Calculated properties

trigonal Zn₃HgS₂Se₂ in #156
functional: SevenNet-0 (machine-learned potential)
shear modulus (Hill average): 20.01 GPa
Young's modulus (Hill average): 53.58 GPa
elastic constant C11: 82.62 GPa
elastic constant C12: 45.52 GPa
elastic constant C13: 35.87 GPa
elastic constant C33: 100.2 GPa

Al5BN6 in P3m1, at 7.5 GPa
functional: DFT (r2SCAN)
lattice constant a: 3.000 Å
lattice constant c: 14.47 Å
density: 3.383 g/cm³
mean distance to the nearest neighbour: 1.783 Å
shortest distance from N to its first shell of neighbours: 1.505 Å
longest distance from N to its first shell of neighbours: 1.883 Å

monoclinic Ta₂YLaO₈ in #5
functional: SevenNet-l3i5 (machine-learned potential)
formation energy: -3.24 eV/atom

monoclinic Al₂In₄N₃P₃ in #8, +6.75% shear strain between [010] and [100]
functional: PET-OMat-S (machine-learned potential)
energy relative to the unstrained cell: 10.19 meV/atom
shear stress: 2.488 GPa

tetragonal TiCrN₂ in #123, +3.6% uniaxial strain along [001]
functional: MACE-MPA-0 (machine-learned potential)
volume: 9.0 Å³/atom

tetragonal CuSmLaO₄ in #107
functional: DFT-PBE
formation energy: -2.53 eV/atom

Ta2ZrC3 in Immm
functional: DFT (r2SCAN)
volume: 11.7 Å³/atom

rock-salt niobium carbide
functional: DFT (r2SCAN)
density of states within about 0.2 eV of the Fermi level: 0.352 states/eV per atom
mean Fermi velocity: 8.441 10⁵ m/s

rhombohedral GaTlZnO₄ in #160, -2% uniaxial strain along [11-20]
functional: DFT-PBE
energy relative to the unstrained cell: 1.953 meV/atom
uniaxial stress, positive in tension: -2.474 GPa

chalcostibite CuSbS2 in Pnma
functional: MACE-MPA-0+D3(BJ) (machine-learned potential)
volume: 20.2 Å³/atom
expt.: volume 20.69 Å³/atom (diffraction)

orthorhombic Cd₃Se₂Te in #36, +2% biaxial strain in the (010) plane, other dimensions held
functional: DFT (r2SCAN)
calculated smallest direct gap: 0.729 eV

orthorhombic ZrTi₃N₂ in #38, at 15 GPa
functional: DFT (LDA)
volume: 11.9 Å³/atom

GaInSe₂, two-dimensional crystal, -1% uniaxial strain along a shortest lattice vector
functional: DFT-PBEsol
remark: without LO-TO splitting
highest zone-center phonon: 269 cm-1

rhombohedral CSi₇ in #146, -1% uniaxial strain along [11-20]
functional: GFN1-xTB (tight binding)
density of states within about 0.2 eV of the Fermi level: 0.148 states/eV per atom
energy relative to the unstrained cell: 0.675 meV/atom
uniaxial stress, positive in tension: -1.168 GPa

PtNi3Ge2Si2 in Pm, +3% uniaxial strain along [001]
functional: MACE-MPA-0 (machine-learned potential)
energy relative to the unstrained cell: 4.122 meV/atom
uniaxial stress, positive in tension: 3.247 GPa

hexagonal BaSb₂ in #191
functional: PET-MAD-S 1.6 (machine-learned potential)
lowest optical phonon at the zone centre (negative if imaginary): -32.30 cm⁻¹

SnSSe, sheet
functional: DFT (LDA)
remark: doubtful
electron effective mass: 0.30 m_e

SnSiP2 in P3m1
functional: PET-OMat-S (machine-learned potential)
remark: without LO-TO splitting
highest zone-center phonon: 491 cm-1

monoclinic SnSi₂O₆ in #5
functional: RPBE
formation energy: -2.07 eV/atom

MgZn3O4 in Amm2, +2% uniaxial strain along [100]
functional: PBE0@PBE
calculated smallest direct gap: 3.814 eV
expt.: MgZn3O4 (alloy, P63mc): band gap 3.83 eV (film, optical absorption)

rhombohedral Zn₄CdSe₅ in #160
functional: MACE-MPA-0 (machine-learned potential)
volume: 24.9 Å³/atom

rhombohedral HgCdS₂ in #160
functional: DFT-PBEsol
density: 6.217 g/cm³
mean distance to the nearest neighbour: 2.536 Å
lattice constant a: 4.149 Å
lattice constant c: 40.55 Å
mean distance from the Hg site to its 4 nearest neighbours: 2.546 Å

RuPtAg2Al8 in C2, on the lattice of RuPtCu2Al8
functional: revPBE
density of states within about 0.4 eV of the Fermi level: 0.434 states/eV per atom

monoclinic PdCrOSe in #6, +3% uniaxial strain along [100]
functional: DFT (LDA)
lattice constant a: 5.279 Å
lattice constant b: 3.020 Å
lattice constant c: 7.100 Å
density: 7.671 g/cm³
mean distance to the nearest neighbour: 2.056 Å
shortest distance from O to its first shell of neighbours: 1.933 Å

PbCdSeTe in R3m, -1.5% uniaxial strain along [11-20]
functional: DFT (LDA)
energy relative to the unstrained cell: 1.153 meV/atom
uniaxial stress, positive in tension: -0.916 GPa

hexagonal BiInS₂ in #187, at 6 GPa
functional: DFT-PBEsol
density of states within about 0.2 eV of the Fermi level: 0.280 states/eV per atom
mean Fermi velocity: 5.061 10⁵ m/s

monoclinic Ta₂ScYO₈ in #3
functional: DFT (LDA)
formation energy: -3.61 eV/atom

NbOS, sheet, -2.4% biaxial strain in its plane
functional: DFT-PBE
remark: doubtful
work function: 5.89 eV

rock-salt magnesium sulfide in #225
functional: PET-OMat-S (machine-learned potential)
bulk modulus: 71 GPa
expt.: bulk modulus 78.9 GPa

trigonal Ga₃As₂Sb in #156
functional: DFT-PBEsol
bulk modulus: 62 GPa

tetragonal lithium tantalate in #127
functional: DFT-PBE
remark: without LO-TO splitting
highest zone-center phonon: 876 cm-1

SrCaTi2O6 in P4/mmm
functional: AM05+U
calculated band gap: 2.47 eV